LiY4Ni3 (I4/mmm, no. 139)
functional: r²SCAN
total magnetic moment per atom: 0.00 μ_B/atom

Sb4TeSe2 (R-3m)
functional: r²SCAN+D4
shear modulus of elasticity: 21 GPa
Young's modulus E: 51 GPa

Ca3Ga4O9 (Cmm2, no. 35)
functional: HSE
calculated energy band gap: 4.45 eV

CaBi2Se4 (R-3m, no. 166)
functional: HSE
calculated energy band gap: 1.19 eV

InSe2 (C2/m, no. 12)
functional: r²SCAN+rVV10
D_calc: 5.77 g/cm^3
E_compound − E_competing phases: 50 meV atom⁻¹
atomization energy per atom: 3.18 eV/atom

holmium(III) oxide (Ho2O3) (C2/m, no. 12)
functional: BSE on r²SCAN
linear dichroism at the O 1s absorption edge: 1.68 Mb
BSE core-exciton binding energy of the first O K-edge peak: 0.8 eV

KYGeS4 (P21, no. 4), (001) surface
functional: r²SCAN
E_surf: 0.17 J/m^2

YSc2Pd3 (P4/mmm, no. 123)
functional: r²SCAN
electron–phonon coupling constant times mean square phonon energy (r2SCAN, including any spin–orbit correction): 72 meV²
Allen-Dynes logarithmic average frequency ωln (r2SCAN, any SOC correction included): 10.8 meV

NbFeB (P-62m), (10-10) surface
functional: r²SCAN
E_surf: 3.38 J/m^2

calcium orthostannate (Ca2SnO4) (Pbam, no. 55)
functional: PBE0
ion-clamped dielectric constant: 3.47
lowest optical phonon frequency at Γ: 107 cm^-1
maximum phonon frequency ω_max at Γ (with NAC): 665 cm^-1

NdGaTe2 (R-3m, no. 166), temperature: 300, mass of: Ga, mass: 2.0
functional: Boltzmann equation in r²SCAN+rVV10, with Ga's mass set to 2
remark: without scattering by electrons
Tr(κph)/3 at T = 300 K from the phonon Boltzmann equation at the r2SCAN level, with one atomic species assigned a different mass: 2.48 W/(m·K)
largest eigenvalue of κ_lat (r2SCAN, phonon BTE, T = 300 K, one element's mass altered): 2.70 W/(m·K)
κ_lat along the lowest-conductivity axis (T = 300 K, BTE, r²SCAN, mass of one atomic species changed): 2.03 W/(m·K)
ratio of κph along the most conductive direction to that along the least conductive at 300 K with one element assigned a different mass (Boltzmann transport, r²SCAN meta-GGA): 1.32
isotopically pure average lattice thermal conductivity at 300 K (r2SCAN, BTE, one element's mass changed): 2.51 W/(m·K)
κL along a at 300 K (BTE, r2SCAN, one element's mass modified): 2.70 W/(m·K)

C49 hafnium disilicide (Cmcm, no. 63)
functional: GGA-PBEsol
square-wire resistivity ρ (w = 8 nm, T = 300 K): 30.3 micro-ohm cm

GaSiTe (R-3m, no. 166)
functional: r²SCAN, of the electrons alone, at long wavelengths
birefringence δ: 0.412
optical index n: 3.041

monoclinic Y2O3 (C2/m)
functional: PBE0
calculated energy band gap: 6.38 eV
experiment: Y2O3 (cubic, Ia-3): band gap = 5.6 eV

Nb2AlC MAX phase (P63/mmc, no. 194)
functional: r²SCAN
mean atomic volume: 14.6 Å³ per atom

BaZnCl4 (Pnna, no. 52)
functional: r²SCAN
electron effective mass: 0.53 mₑ

Sr6CdZr(BO3)6 (R-3, no. 148), temperature: 300
functional: HSE
BTE-calculated κ_latt in the direction of easiest heat flow at 300 K (DFT-HSE06): 1.19 W/(m·K)
isotropic average of κl at 300 K in the absence of isotopic disorder (HSE06 Boltzmann transport calculation): 1.06 W/(m·K)
Γ_4ph/Γ_total of heat-carrying modes (300 K, BTE, HSE06): 24.1 %
phonon mean free path at 50% cumulative lattice thermal conductivity at 300 K (BTE, HSE06): 6.3 nm
BTE-calculated a-axis lattice thermal conductivity κL at T = 300 K at the HSE06 level: 0.98 W/(m·K)
phononic thermal conductivity κph parallel to the crystallographic b axis at 300 K from the BTE at the HSE06 level: 0.98 W/(m·K)

MgCd2Se3 (Imm2, no. 44)
functional: G0W0 with spin-orbit coupling
calculated energy band gap: 2.49 eV

Cu13Al3 (Amm2, no. 38)
functional: r²SCAN
percentage of the positive CTE contribution offset by negative-Grüneisen modes at 300 K (r2SCAN): 0.00 %
mean linear thermal expansion coefficient at 300 K within the full quasi-harmonic approximation (r2SCAN): 16.3 ppm/°C

Au (Im-3m)
functional: r²SCAN
mean atomic volume: 17.6 Å³ per atom
experiment: Au (Fm-3m): volume = 16.96 Å³/atom (diffraction)

Ni5ZnAl2 (Cmmm, no. 65)
functional: r²SCAN
D_calc: 7.57 g/cm^3
E_compound − E_competing phases: -7 meV atom⁻¹
density of states at the Fermi energy: 0.24 per eV per atom

BaPd3Au2 (P6/mmm, no. 191), (21-30) surface
functional: r²SCAN
E_surf: 1.14 J/m^2

Hf2CuGe2 (P4/mbm)
functional: r²SCAN
total magnetic moment per atom: 0.00 μ_B/atom

ZnGeAsP (I212121, no. 24), temperature: 300, mass of: As, mass: 31.0
functional: Boltzmann equation in r²SCAN, with As's mass set to 31
Tr(κph)/3 at T = 300 K from the phonon Boltzmann equation at the r2SCAN level, with one atomic species assigned a different mass: 33.88 W/(m·K)
largest eigenvalue of κ_lat (r2SCAN, phonon BTE, T = 300 K, one element's mass altered): 35.08 W/(m·K)
κ_lat along the lowest-conductivity axis (T = 300 K, BTE, r²SCAN, mass of one atomic species changed): 32.18 W/(m·K)
ratio of κph along the most conductive direction to that along the least conductive at 300 K with one element assigned a different mass (Boltzmann transport, r²SCAN meta-GGA): 1.09
isotopically pure average lattice thermal conductivity at 300 K (r2SCAN, BTE, one element's mass changed): 36.83 W/(m·K)
average frequency-normalised phonon broadening at 300 K from Boltzmann transport in r2SCAN with a modified mass for one element: 0.69 %